* B4N2AsP (P1), -1% axial strain in the [001] direction: GGA-PBEsol volume 10.1 Å³ per atom
* Bi2YO4Cl (P4/mmm), under biaxial strain of +2.25% in the (110) plane, other dimensions fixed: GGA-PBEsol energy relative to the unstrained cell 8.423 meV/atom, mean in-plane stress, positive in tension 3.781 GPa
* cubic perovskite SnMgO3: CHGNet 0.3.0 (machine-learned potential) volume 13.1 Å³ per atom
* Mg2CdZnO4 (P3m1), at 1.5 GPa: DFT-LDA (remark: without LO-TO splitting) highest zone-center phonon frequency 652 cm⁻¹
* K2S (Fm-3m): PET-OMat-S (machine-learned potential) volume 34.7 Å³ per atom [experiment: volume = 33.65 Å³/atom (diffraction)]
* TiSi2O6 (C2), +2% uniaxial strain along [010]: LAK hole mass (harmonic mean over directions) 2.925 m_e, energy relative to the unstrained cell 0.765 meV/atom, uniaxial stress, positive in tension 1.194 GPa
* SnZrSr2O6 (I4/m): HSE06@PBE computed smallest direct gap 6.062 eV
* InBPAs (P3m1): r2SCAN meta-GGA (remark: doubtful: the gap is so narrow that the bands may be crossed or inverted) computed smallest direct gap 0.286 eV
* WK2O4 (C2/m), (001) in-plane biaxial strain of +1.6%: GGA-PBE computed smallest direct gap 4.820 eV
* Zn4HgS3Se2 (Cm): WC formation energy -0.62 eV per atom
* AlNO4 (P3121): GGA-PBEsol mean electron effective mass 0.55 electron masses
* MoWN2 (Cc), under biaxial strain of -3% in the (001) plane, other dimensions fixed: GGA-PBEsol density of states within about 0.4 eV of the Fermi level 0.408 states/eV per atom, energy relative to the unstrained cell 49.65 meV/atom, mean in-plane stress, positive in tension -27.75 GPa
* Cd4PbSe5 (Imm2), under biaxial strain of +1.5% in the (010) plane, other dimensions fixed: WC hole mass (harmonic mean over directions) 1.764 m_e
* SnGeSi2O8 (P3): GGA-PBE computed smallest direct gap 2.680 eV
* Sn3Sb5 (P4mm): DFT-LDA computed band gap 0.00 eV
* AlN (F-43m): GGA-PBE volume 10.7 Å³ per atom [experiment: AlN (P63mc): volume = 10.43 Å³/atom (diffraction)]
* AgP2BiSe6, freestanding sheet, biaxially strained in plane by +3%: GGA-PBE ionization potential 5.70 eV
* Pb7SeTe6 (C2/m): PET-OMat-S (machine-learned potential) bulk modulus 37 GPa
* Sb2SSe2 (P3m1), under an applied pressure of 3 GPa: HSE06 hybrid DFT computed smallest direct gap 0.407 eV [experiment: Sb2SSe2 (alloy, Pnma): band gap = 1.25 eV (nanostructure, optical absorption)]
* Ga2InPSb2 (Imm2), +2.4% axial strain in the [100] direction: r2SCAN meta-GGA energy relative to the unstrained cell 3.987 meV/atom, uniaxial stress, positive in tension 1.918 GPa
* cubic SrZrO3 (Pm-3m), at 3 GPa: r2SCAN meta-GGA computed band gap 3.98 eV
* chalcopyrite MgSiN2 (I-42d), at 2.5 GPa: GGA-PBEsol volume 10.6 Å³ per atom
* VMo2WS8 (Imm2), (010) in-plane biaxial strain of -1.2%: r2SCAN+D3(BJ) longest distance from S to its first shell of neighbours 2.393 Å, strain normal to the (010) plane 0.429 %
* MgLi2Sb2O7 (I4/mmm), under an applied pressure of 12 GPa: GGA-PBE computed band gap 1.47 eV
* HfO2 (Pbca): HSEsol computed smallest direct gap 5.825 eV [experiment: HfO2 (phase not stated): smallest direct gap = 5.9 eV]
* NbHf2CN2 (P-3m1): SevenNet-0 (machine-learned potential) elastic constant C44 122.0 GPa, Poisson's ratio (Hill average) 0.357, longitudinal speed of sound in a polycrystal 6.123 km/s, transverse speed of sound in a polycrystal 2.889 km/s, elastic Debye temperature 425.4 K
* AlAgO2 (Pna2_1): GGA-PBEsol lowest optical phonon at the zone centre (negative if imaginary) 46.73 cm⁻¹
* Pb2SeTe (P3m1): GGA-PBEsol computed smallest direct gap 0.813 eV [experiment: PbSe0.5Te0.5 (alloy, Fm-3m): band gap = 0.3 eV (300 K, optical gap)]
* Al8In2P5Sb5 (Cm), +4.5% axial strain in the [010] direction: PET-OMAD-S (machine-learned potential) volume 25.7 Å³ per atom
* inverse perovskite AlTi3N, under an applied pressure of 3 GPa: GGA-PBEsol lowest optical phonon at the zone centre (negative if imaginary) 125.2 cm⁻¹
* SnSeTe (P6_3mc): rev-vdW-DF2 volume 29.5 Å³ per atom
* Al2In3BP6 (Cm): SevenNet-0 (machine-learned potential) lowest optical phonon at the zone centre (negative if imaginary) 40.17 cm⁻¹